## ZrV2H5 in I41/amd
DFT-r2SCAN results
formation enthalpy: -0.26 eV atom⁻¹

## SnTe2 (tin ditelluride) in P-3m1
r2SCAN+rVV10 results
volumetric mass density: 6.73 g/cm3
E_coh: 2.97 eV atom⁻¹
electronic DOS g(EF): 0.52 per eV per atom

## AuHgSCl in Pbcm
DFT-HSE06 results
calculated band gap: 3.00 eV

## Cr3Sb4O6F6 in I23
DFT-PBE results
calculated band gap: 0.00 eV

## NiFe2O4 (nickel ferrite) in P-1
r2SCAN+U results
maximum local magnetic moment: 3.94 Bohr magnetons
magnetization: 0.00 T
energy by which FM order is favored over the best competing order: -168 meV per magnetic atom
observed: NiFe2O4 (inverse spinel, Fd-3m): ordered moment = 4.86 μB (for Fe, tetrahedral A site, neutron diffraction); NiFe2O4 (spinel, Fd-3m): saturation magnetisation = 0.339 T (290 K)

## Zn4ThSrGe4 in P4/mmm
r2SCAN+rVV10 results
calculated band gap: 0.00 eV

## orthorhombic distrontium silicide in Pnma
LAK results
formation enthalpy: -0.37 eV atom⁻¹
observed: formation enthalpy = -119.1 kJ/mol, or -0.4115 eV/atom (powder, 298 K, Knudsen effusion mass spectrometry and weight loss)

## LiGeBO4 in I-4
DFT-HSE06 results
calculated minimum vertical gap between the valence and conduction bands: 7.06 eV

## SnAs4Te4 in P-3m1
r2SCAN+rVV10 results
net magnetic moment μ: 0.00 μB/atom

## BiTeF in P3m1
DFT-HSE06 results
calculated band gap: 1.57 eV

## ScAgTl2F6 in P-4m2
DFT-r2SCAN results
net magnetic moment μ: 0.00 μB/atom

## LuCu2ScS4 in Pc
DFT-r2SCAN results
formation enthalpy: -1.52 eV atom⁻¹

## K2NaInP2 in Ibam
DFT-r2SCAN results
formation enthalpy: -0.59 eV atom⁻¹

## ZnNb2Si in I4/mcm
DFT-r2SCAN results
net magnetic moment μ: 0.00 μB/atom

## Li3B2O4F in C2/c
DFT-r2SCAN results
formation enthalpy: -2.64 eV atom⁻¹

## GdCr2GeSi in I4mm
DFT-r2SCAN results
cell volume per atom: 17.7 A^3/atom

## Lu2O2Se (lutetium oxyselenide) in P63/mmc
DFT-r2SCAN results
net magnetic moment μ: 0.00 μB/atom

## PtRuV in I41/amd
DFT-r2SCAN results
calculated band gap: 0.00 eV

## NiSiP2 in Immm
DFT-r2SCAN results
calculated band gap: 0.00 eV

## RuThI in P-3m1
DFT-r2SCAN results
cell volume per atom: 31.9 A^3/atom

## Mn2GeSiTe6 in R3
DFT-r2SCAN results
net magnetic moment μ: 0.80 μB/atom

## ZnHg2Se2Cl2 in I212121
DFT-PBE results
volumetric mass density: 5.67 g/cm3
E_coh: 1.99 eV atom⁻¹

## Sn2P2Se6 in P21/c
DFT-r2SCAN results
cell volume per atom: 27.0 A^3/atom
observed: volume = 25.23 Å³/atom (diffraction)

## TcBaO3 in Pm-3m
DFT-r2SCAN results
maximum local magnetic moment: 1.49 Bohr magnetons
magnetization: 0.00 T
energy by which FM order is favored over the best competing order: -411.7 meV per magnetic atom